Computed values

* Al<sub>3</sub>AsSb<sub>2</sub> (I-4m2): HSE06 computed E<sub>gap</sub> 1.58 eV
* rutile SnO2 (P42/mnm): PBEsol average volume per atom 12.2 Å³ per atom; vs lab value: volume = 11.92 Å³/atom (diffraction)
* HfRu, (110)-cut slab, with a thickness of about 9 Å: vdW-DF-cx work function φ 4.58 eV
* (10-10) B4 OZn surface, 11.4 Å thick: PET-OMAD-S (machine-learned potential) surface energy σ 0.99 J m⁻²
* Co3O4 (Fd-3m), neutral H interstitial, 28-atom cell: r2SCAN computed energy of the lowest unoccupied state relative to the highest occupied state 0.000 eV
* (001) N<sub>5</sub>Ta<sub>3</sub> surface (Cmcm), 15.5 Å thick: PET-OMat-S (machine-learned potential) surface energy σ 1.64 J m⁻²
* (100) Ni<sub>5</sub>Pd surface (C2/m), 7.5 Å thick: MACE-MPA-0 (machine-learned potential) surface energy σ 2.47 J m⁻²
* ordered Al<sub>0.5</sub>Ga<sub>0.5</sub>P<sub>0.5</sub>As<sub>0.5</sub> (R3m): PBE highest phonon frequency at q = 0 for the cell used in the calculation 434.3 cm^-1